Calculated properties

LuYO3 (space group P3m1), (0001) in-plane biaxial strain of -3% | PET-OMAD-S (machine-learned potential) | average volume per atom: 13 Å³ per atom
HgCdSTe (space group P3m1), +1.2% axial strain in the [0001] direction | Stillinger-Weber (force field) | average volume per atom: 29 Å³ per atom
MoHfO5 (space group C2), under 2 GPa | PET-MAD-S 1.6 (machine-learned potential) | average volume per atom: 12 Å³ per atom
SnAl2SrO6 (space group P4/mmm) | PBEsol | average volume per atom: 10 Å³ per atom
PbSi7C8 (space group P3m1), at 10 GPa | PBEsol | average volume per atom: 11 Å³ per atom
Ca3In (space group Fm-3m) | PBEsol | average volume per atom: 31 Å³ per atom
TiRu (space group Pm-3m), at 3 GPa | LAK | average volume per atom: 15 Å³ per atom [expt.: TiRu (Pm-3m) at ambient pressure: volume 14.42 Å³/atom (diffraction)]
RuGe (space group Pm-3m) | PBE | average volume per atom: 14 Å³ per atom